r2SCAN+rVV10 gives CSi3 (R-3m) an atomic volume of 14.7 Å3/atom. r²SCAN gives AgRh2La2 (#10) (under biaxial strain of +1.2% in the (001) plane) an atomic volume of 24.0 Å3/atom. OFR2 predicts that AlB2 (#191) has an atomic volume of 8.6 Å3/atom. SCAN predicts that Ru2MoW (#123) has an atomic volume of 14.3 Å3/atom. MACE-MPA-0 (machine-learned potential) gives Rb4AuI3 (Cmmm) an atomic volume of 49.3 Å3/atom. rev-vdW-DF2 predicts that In2Ga2AlAs5 (I-4m2) has an atomic volume of 26.0 Å3/atom. optB86b-vdW predicts that MoWV2 (#225) has an atomic volume of 14.3 Å3/atom. rev-vdW-DF2 gives Al3GaSeTe5 (#6) an atomic volume of 29.7 Å3/atom. MS2 gives Hf2SiB6 (P6/mmm) an atomic volume of 9.6 Å3/atom. PET-OMat-S (machine-learned potential) gives ferroelectric TaLiO3 (#161) (ε_[0001] = +3%, uniaxial) an atomic volume of 11.0 Å3/atom. Experiment gives unstrained TaLiO3 (R3c) a volume of 10.57 Å³/atom (293 K, diffraction). r²SCAN predicts that LuAcNa2S4 (#10) has an atomic volume of 24.6 Å3/atom. PET-OMAD-S (machine-learned potential) predicts that MoRh2Al (P4/mmm) has an atomic volume of 13.7 Å3/atom. SevenNet-l3i5 (machine-learned potential) predicts that ZnLuLi (#189) has an atomic volume of 20.1 Å3/atom. r2SCAN+D3(BJ) gives LaNa2KI6 (#146) an atomic volume of 42.2 Å3/atom. GGA-PBEsol gives Sn2Li3NaO6 (#1) an atomic volume of 12.6 Å3/atom. HSE03+SOC predicts that Au2BaP2 (#11) has an atomic volume of 21.0 Å3/atom.